formula & space group & case & functional & remark & result & lab value \\
\hline
Ba$_{2}$Pd$_{3}$AgSb$_{4}$ & #115 & neutral Ba self-interstitial (Ba$_\text{i}$), calculated in a cell of 30 atoms & PBEsol & - & density of states within about 0.4 eV of the Fermi level 0.431 states/eV per atom & - \\
Y2I3 & C2/m & neutral Y vacancy (9-fold site), 30-atom cell & LDA & - & net spin moment of the cell 2.994 μB; largest spin moment on one atom 0.522 μB & - \\
BaPdTe & - & (110) surface slab, ~11 Å thick, indexed on the ordered crystal's axes & r²SCAN & - & ionization energy 3.43 eV & - \\
SrIr$_{2}$Si$_{2}$ & - & (100) surface slab, ca. 8 Å thick, in the ordered crystal's own setting, outermost Ir sites occupied by Co & PBEsol & - & density of states within about 0.2 eV of the Fermi level 0.663 states/eV per atom & - \\
LaIn$_{3}$Bi$_{2}$ & #15 & - & HSE06 & doubtful: it includes the strain energy of another functional's geometry & formation energy -0.37 eV/atom & - \\
orthorhombic inverse perovskite Sr$_{3}$SiO & - & (100) face, film 14.1 angstroms in thickness & BEEF-vdW & doubtful: the gap is so narrow that the bands may be crossed or inverted & calculated smallest direct gap 0.061 eV & bulk Sr3SiO (Pnma): band gap 0.84 eV (powder, diffuse reflectance) \\
Mg2ZnAl3Sb3Te3 & Cm & - & HSE06 & - & hole mass (harmonic mean over directions) 0.230 m_e; energy of mixing from ZnAlSbTe and MgAlSbTe in the R3m structure 1.955 meV/atom & - \\
ScTiO & #129 & - & mBEEF & - & density of states within about 0.4 eV of the Fermi level 0.785 states/eV per atom & - \\
GaAl$_{5}$P$_{6}$ & #115 & - & LDA & - & calculated widest gap near the Fermi level 1.446 eV; calculated gap between filled and empty levels 1.446 eV & - \\
CdHg3ZnTe5 & R3m & (11-20) surface, 4.5 Å film & r²SCAN & - & calculated smallest direct gap 1.865 eV & - \\
SrUO$_{4}$ (strontium uranate) & #166 & (11$\bar{2}$0) face, film 7.8 angstroms in thickness & PET-OMat-S (machine-learned potential) & - & surface energy 0.67 J/m2 & - \\
trirutile nickel antimonate & - & (100) face, film 9.3 angstroms in thickness & HSE06 & - & mean distance to the nearest neighbour 1.952 Å; distance between the film's outermost nuclei 9.141 Å; shortest distance between two atoms 1.858 Å & - \\